* UO2 (urania) [Fm-3m, no. 225]: optB86b-vdW average volume per atom 13.1 Å³ per atom [experiment: volume = 13.63 Å³/atom (diffraction)]
* hexagonal CrH [P63/mmc]: optB88-vdW G (polycrystalline average) 151 GPa, aggregate Young's modulus 377 GPa, polycrystalline Poisson's ratio ν 0.247, single-crystal elastic constant C11 424 GPa, single-crystal elastic constant C12 171 GPa, single-crystal elastic constant C13 147 GPa
* YAuGe [P63mc, no. 186]: r2SCAN formation energy from the elements -0.92 eV/atom
* alpha-copper(I) thiocyanate: HSEsol lattice parameter a 6.592 Å, b-axis length 10.923 Å, lattice parameter c 7.181 Å [experiment: a = 6.662, b = 10.994, c = 7.224 Å (diffraction, on the paper's own axes)]
* chalcopyrite AgGaS2 [I-42d]: r2SCAN longitudinal sound velocity 4.52 km s⁻¹, S-wave velocity VS 2.08 km s⁻¹, Debye temp. 249 K [experiment: Debye temperature = 255 K (T -> 0 K)]
* TiCoSn [F-43m]: optB86b-vdW lattice parameter a 5.904 Å [experiment: a = 6.009 Å (diffraction)]
* Ba4Ru3O10 [Cmce, no. 64]: SCAN average volume per atom 14.7 Å³ per atom
* zircon-type ScPO4 [I41/amd]: LDA formation energy from the elements -3.29 eV/atom
* CsCl-type TiRu: LDA lattice parameter a 3.021 Å [experiment: a = 3.067 Å (B2)]
* K3NaSn3Se8 [P4/nbm]: LDA calculated direct band gap 1.36 eV
* CaI2 (calcium iodide) [P-3m1, no. 164]: BLYP (remark: it relaxed far from the starting structure) lattice parameter a 4.660 Å, lattice parameter c 11.855 Å [experiment: a = 4.48 Å (CdI2 type)]
* K2SiO3 (potassium metasilicate) [P21/c, no. 14]: LDA formation energy from the elements -2.62 eV/atom [experiment: K2SiO3 (phase not stated): formation enthalpy = -372.5 kcal/mol, or -2.6922 eV/atom (298 K, crystalline, from the elements)]
* CrC6O6 (hexacarbonylchromium) [Pnma, no. 62]: r²SCANh average volume per atom 15.5 Å³ per atom [experiment: volume = 15.90 Å³/atom (diffraction)]
* δ-TiH2 [Fm-3m]: MS2 average volume per atom 7.1 Å³ per atom [experiment: volume = 7.42 Å³/atom (diffraction)]
* ScCo2 [Fd-3m, no. 227]: PBE+D3 spin moment of scandium 0.20 Bohr magnetons, spin moment of cobalt 1.00 Bohr magnetons
* TlGaTe2 (thallium gallium telluride) [I4/mcm, no. 140]: BEEF-vdW calculated direct band gap 0.74 eV
* antifluorite sodium sulphide: BLYP lattice parameter a 6.624 Å [experiment: a = 6.539 Å (antifluorite)]
* K2FeGe3Se8 [P21, no. 4]: MS2 spin moment of iron 3.25 Bohr magnetons
* rhodochrosite (manganese carbonate) [R-3c, no. 167]: LAK (remark: in its own antiferromagnetic order) magnetic moment 0.00 Bohr magnetons per atom
* orpiment (As2S3) [P21/c], on the r2SCAN+rVV10 structure: DD-RSH-CAM with spin-orbit coupling calculated direct band gap 3.21 eV [experiment: As2S3 (phase not stated): smallest direct gap = 2.8 eV (single crystal, absorption)]
* orthorhombic PtSi [Pnma]: revPBE lattice parameter a 5.675 Å, b-axis length 3.646 Å, lattice parameter c 6.012 Å [experiment: a = 5.61, b = 3.6, c = 5.95 Å (powder, X-ray diffraction, on the paper's own axes)]
* ScAu2 [I4/mmm, no. 139]: SCAN formation energy from the elements -1.04 eV/atom [experiment: formation enthalpy = -250.2 kJ/mol (high-temperature direct synthesis calorimetry)]
* NbSe3 (niobium triselenide) [P21/m, no. 11]: optB88-vdW G (polycrystalline average) 23.7 GPa, aggregate Young's modulus 60.0 GPa, polycrystalline Poisson's ratio ν 0.268, single-crystal elastic constant C11 52.0 GPa, single-crystal elastic constant C12 18.3 GPa, single-crystal elastic constant C13 27.2 GPa [experiment: Young's modulus = 250 GPa (298 K, along chain axis, vibrating reed)]
* Pb3Bi2S6 [Cmcm, no. 63]: MS2 calculated direct band gap 0.82 eV
* ZrTe3O8 [Ia-3, no. 206]: PBE0 calculated band gap 5.91 eV
* EuPd2Si2 [I4/mmm, no. 139]: r²SCANh spin moment of europium 6.81 Bohr magnetons
* chalcopyrite zinc germanium arsenide: HSE06 calculated direct band gap 1.04 eV [experiment: band gap = 1.15 eV]
* B2 zirconium cobalt: PBE0 lattice parameter a 3.243 Å [experiment: a = 3.194 Å (diffraction)]
* rock-salt cobalt(II) oxide [Fm-3m, no. 225]: B3LYP highest Γ-point phonon frequency including LO-TO splitting 549 cm^-1, LO(Γ) frequency 549 cm^-1 [experiment: zone-centre LO phonon = 520 cm⁻¹ (rock-salt, neutron scattering)]
* Hg3AsS4Cl [P63mc, no. 186]: revPBE (remark: it relaxed far from the starting structure) formation energy from the elements -0.16 eV/atom
* rock-salt strontium telluride: r2SCAN lattice parameter a 6.705 Å [experiment: a = 6.659 Å (rock-salt (B1))]
* hcp Co [P63/mmc]: PBE0 lattice parameter a 2.670 Å, lattice parameter c 4.110 Å [experiment: a = 2.507 Å (hcp, bulk)]